Compound & Space group & System & Functional & Remark & Magnetic moment [μB per atom] & observed \\
\hline
CrRuSb$_2$ & Pmc2$_1$, #26 & AFM ↑↓↑↓ & AM05 & - & 0.00 & - \\
CsCl-type AlFe & - & sheared by +3% between the [001] and [110] axes & DFT-HSE06 & doubtful: the cells may be in different spin or electronic states, so their differences needn't come from the stated change & 0.47 & - \\
Sb$_4$MnSe$_8$ & R-3m, #166 & - & DFT-HSE06 & doubtful: the run may have ended in a false, metastable or unconverged electronic or spin state & 0.32 & - \\
MnIr$_4$ & C2/m, #12 & at 2 GPa & rMS-RPBEl & - & 0.00 & - \\
TiAl3-type Pt$_3$V & - & alternating spin-up and spin-down (101) planes & DFT-PBEsol & - & 0.00 & Pt3V (I4/mmm): saturation moment per atom 0.025 μB (4.2 K, high-field magnetization to 150 kOe) \\
Pt$_3$Fe$_3$Mn$_2$ & R3m, #160 & at 6 GPa & DFT-r2SCAN & - & 0.00 & - \\
MnLa$_2$CdO$_6$ & R3, #146 & ordered R3 structure with 57% unlike-atom pairs & DFT-HSE06 & - & 0.30 & - \\
Mn3ZnSeTe3 & P3m1 & - & DFT (LDA) & - & 1.85 & - \\
ZnCoSr$_2$O$_2$S$_2$ & P3m1, #156 & - & DFT-PBEsol & - & 0.38 & - \\
CoB4O7 & Cmcm & spins ferromagnetic & DFT-PBEsol & - & 0.25 & - \\
Ga$_2$Rh$_4$CrAl & P4/mmm, #123 & at 9 GPa & DFT-r2SCAN & - & 0.00 & - \\
NiO & R-3m, #166 & +1.5% [1-100] uniaxial strain, lateral dimensions fixed & RS-DDH & - & 0.00 & - \\
CuNi$_5$ & P4/mmm, #123 & - & DFT-PBEsol & - & 0.44 & - \\
C$_{12}$H$_{36}$Br$_2$P$_4$Tc & I-42m, #121 & at 2 GPa & rev-vdW-DF2 & - & 0.02 & - \\
CoCu3 & Cmmm & - & DFT-HSE06 & - & 0.53 & - \\
MnTiTe$_4$ & C2/m, #12 & biaxially strained by -0.8% in the (100) plane & r2SCAN+rVV10 & - & 0.56 & - \\